Q: What does HSE give for MoTe4Ti (space group P4/mmm) (+1.5% isotropic strain within the (001) plane)?
A: The total magnetic moment per atom is 0.54 μB/atom.

Task: estimate the GGA-PBEsol result for Ge3Si (space group P3m1).
Answer: lattice parameter a 3.960 Å, lattice constant c 6.527 Å, calculated density 4.609 g/cm3, average nearest-neighbor distance 2.423 Å, shortest Si nearest-neighbour distance 2.417 Å and distance from silicon to the furthest atom in its first coordination sphere 2.418 Å

Q: What does GGA-PBEsol give for ordered Al1.5Ga0.5O3 (space group R-3) (-1% isotropic strain within the (0001) plane)?
A: The hole eff. mass (directional harmonic avg.) is 1.753 m₀, the E_strained − E_unstrained is 3.233 meV atom⁻¹ and the mean biaxial stress (tension positive) is -5.543 GPa.

Q: What does PET-OMat-S (machine-learned potential) give for ordered Hf0.5Ti0.5C (space group P4/mmm)?
A: The E_f is -0.87 eV per atom.

Task: estimate the r²SCAN result for Ru3IrO8 (space group C2/m).
Answer: DOS within ~0.4 eV of E_F 0.483 states/eV per atom

Task: estimate the PET-OMat-S (machine-learned potential) result for Zn2TeSe (space group R-3m).
Answer: V/N 21.7 Å³/atom

Q: What does SevenNet-l3i5 (machine-learned potential) give for CdO4Sn2Zn (space group P4/mmm)?
A: The B_0 is 130 GPa.

Q: What does GGA-PBE give for Cr5Te8 (space group C2/m) (+2% biaxial strain in the (001) plane, other dimensions held)?
A: The total magnetic moment per atom is 0.65 μB/atom.
Experiment gives unstrained CrTe1.6 (alloy, C2/m) a saturation moment per atom of 0.9231 μB (saturation magnetization).

Q: What does revPBE give for a sheet of ReSSe?
A: The DOS within ~0.2 eV of E_F is 0.557 states/eV per atom.

Q: What does r²SCAN give for β-NaS (space group P63/mmc) (+3% biaxial strain in the (0001) plane) (remark: doubtful)?
A: The hole eff. mass (directional harmonic avg.) is 1.086 m₀.

Q: What does PET-OMat-S (machine-learned potential) give for Ge2Cd2SeTe3 (space group Pmmm)?
A: The V/N is 26.9 Å³/atom.

Q: What does DFT-LDA give for YScN2 (space group C2/m)?
A: The lattice parameter a is 17.02 Å, the unit cell dimension b is 3.280 Å, the lattice constant c is 5.693 Å, the calculated density is 5.382 g/cm3, the average nearest-neighbor distance is 2.278 Å and the lattice parameter β (conventional cell) is 109.5 °.